Simulation summary

Pt2Bi3Sb [P21] by r2SCAN+rVV10 → bulk modulus B_0 103 GPa
GdNi3 [#166] by r²SCAN → bulk modulus B_0 139 GPa
NaSnO(AsO4) [C2/c] by r2SCAN+rVV10 → bulk modulus B_0 93 GPa
MoMnB2 [#38] by r²SCAN → bulk modulus B_0 256 GPa
Sc3PbS [#63] by r²SCAN → bulk modulus B_0 81 GPa
Mn2VO5 [#15] by r2SCAN+rVV10 → bulk modulus B_0 117 GPa
Ti2Co12P7 [#174] by r²SCAN → bulk modulus B_0 232 GPa
Gd2Os [#139] by r²SCAN → bulk modulus B_0 57 GPa
Bi8MoAs7S24 [#1] by r2SCAN+rVV10 → bulk modulus B_0 25 GPa
Sr3CaHf4O12 [#6] by r2SCAN+rVV10 → bulk modulus B_0 171 GPa
NaCl (table salt) [#194] by r²SCAN → bulk modulus B_0 21 GPa; vs experiment: NaCl (Fm-3m): bulk modulus = 24.9 GPa (295 K, Voigt-Reuss-Hill average of measured elastic constants)
Rb2MgI4 [I4/mmm] by r2SCAN+rVV10 → bulk modulus B_0 16 GPa
ZnSnBiSb [#160] by r2SCAN+rVV10 → bulk modulus B_0 45 GPa
Th3IrTe2 [#12] by r2SCAN+rVV10 → bulk modulus B_0 71 GPa
Ca2Ni3Si5 [#72] by r²SCAN → bulk modulus B_0 117 GPa
Ti3CBi [Cmcm] by r2SCAN+rVV10 → bulk modulus B_0 126 GPa
TaTc [#221] by r²SCAN → bulk modulus B_0 273 GPa
Ti2Ta3Mo4 [#139] by LDA → bulk modulus B_0 221 GPa
Cu20O8(NO4)(AsO4)7 [#1] by r2SCAN+U → bulk modulus B_0 87 GPa
Sr3Rh2Sb2 [#57] by r2SCAN+rVV10 → bulk modulus B_0 62 GPa
ScCuSn [#186] by r2SCAN+rVV10 → bulk modulus B_0 96 GPa
AgSb2Te4 [R-3m] by r2SCAN+rVV10 → bulk modulus B_0 37 GPa
CeHf2N4 [#62] by r²SCAN → bulk modulus B_0 201 GPa
HfZr4N6 [#63] by GGA-PBEsol → bulk modulus B_0 240 GPa
NdTe [Fm-3m] by GGA-PBEsol → bulk modulus B_0 66 GPa
Ca2Hf7O16 [#148] by r²SCAN → bulk modulus B_0 195 GPa
RbPaO3 [#221] by r²SCAN → bulk modulus B_0 143 GPa
MnRuSn4 [#97] by r²SCAN → bulk modulus B_0 97 GPa
double perovskite strontium zinc tungstate [#14] by r2SCAN+rVV10 → bulk modulus B_0 156 GPa
TaRu3 [#221] by GGA-PBEsol → bulk modulus B_0 306 GPa
Na2Mn3O7 [#2] by r2SCAN+U → bulk modulus B_0 92 GPa
LiTaTeO6 [#146] by GGA-PBEsol → bulk modulus B_0 114 GPa